Simulation summary

β-tellurium trioxide, biaxial ε∥ = -1.5%, (11-20) plane | evGW0@PBEsol | calculated band gap: 3.60 eV [experimental value: unstrained TeO3 (VF3-type rhombohedral (phase I, beta-TeO3), R-3c): band gap 3.25 eV (powder)]
K2RbNaOI2 [I4mm] | r2SCAN (remark: without LO-TO splitting) | highest optical phonon frequency at Γ: 353 1/cm